Computed values

Q: What does DFT (r2SCAN) give for monoclinic Cd2Zr3O8 (#12) (-2.4% strain applied along the [001] axis)?
A: The calculated direct gap Eg,dir is 4.049 eV.

Q: What does DD-RSH-CAM give for LiHfRhGe (F-43m)?
A: The calculated direct gap Eg,dir is 2.467 eV.

Task: estimate the RS-DDH result for Zn3S2Te (I-4m2).
Answer: calculated direct gap Eg,dir 2.157 eV

Q: What does DD-r2SCANH give for AlBiO3 (C2/m)?
A: The calculated direct gap Eg,dir is 5.008 eV.

Q: What does hybrid DFT (HSE06) give for titanite-type CaGe2O5 (#15)?
A: The calculated direct gap Eg,dir is 4.653 eV.

Task: estimate the hybrid DFT (HSE06) result for tetragonal Sn2ClF5 (#107) (using the Pb2ClF5 cell parameters).
Answer: calculated direct gap Eg,dir 4.922 eV

Task: estimate the PBEsol+D3(BJ) result for orthorhombic lanthanum lutetium oxide (+1% strain applied along the [100] axis).
Answer: calculated direct gap Eg,dir 4.088 eV
In experiments on LaLuO3 (Pnma), the optical gap is 5.6 eV (at an unstated temperature, on a single crystal).

Task: estimate the GLLB-SC result for hexagonal Ga2AlAs3 (#186).
Answer: calculated direct gap Eg,dir 1.373 eV